DFT results

1. Mg3S2Te (Immm): PET-OMAD-S (machine-learned potential) volume 20.2 A^3/atom
2. VPtS₄ (Cm), all spins aligned parallel: LDA (remark: doubtful) volume 17.2 A^3/atom
3. VNi₃ (P6₃/mmc): HISS (remark: doubtful: a missing or small moment may come from starting with too little spin, or none) volume 10.6 A^3/atom [observed: VNi3 (I4/mmm): volume 11.14 Å³/atom (diffraction)]
4. Hg₂SnS₂Te (I4/mmm), under an applied pressure of 1.5 GPa: GGA-PBEsol volume 23.5 A^3/atom
5. TaNb₂W₄Mo (R3̄m): GAM volume 16.6 A^3/atom
6. AuAlS₂ (P4₂/m): PET-MAD-S 1.6 (machine-learned potential) volume 26.3 A^3/atom
7. Cd₄Se₂STe (P1), P1-type order, 80% pairs of dissimilar atoms: PET-OMat-S (machine-learned potential) volume 30.4 A^3/atom
8. Ru₂Si (Fm3̄m): MACE-MPA-0 (machine-learned potential) volume 15.2 A^3/atom
9. W₄Ir₂PtAg (Pmm2), (001) biaxial strain, ε = +1%: r²SCAN volume 15.5 A^3/atom
10. Ag₇Al (Fmmm): GFN1-xTB (tight binding) volume 18.5 A^3/atom
11. C₁₆H₁₀HgN₄O₂ (P1̄), under an applied pressure of 1 GPa: r2SCAN+D3(BJ) volume 9.6 A^3/atom [observed: C16H10HgN4O2 (P-1) at ambient pressure: volume 10.44 Å³/atom (85 K, diffraction)]
12. Co₅CuAl₄ (P4/mmm): r²SCAN volume 11.3 A^3/atom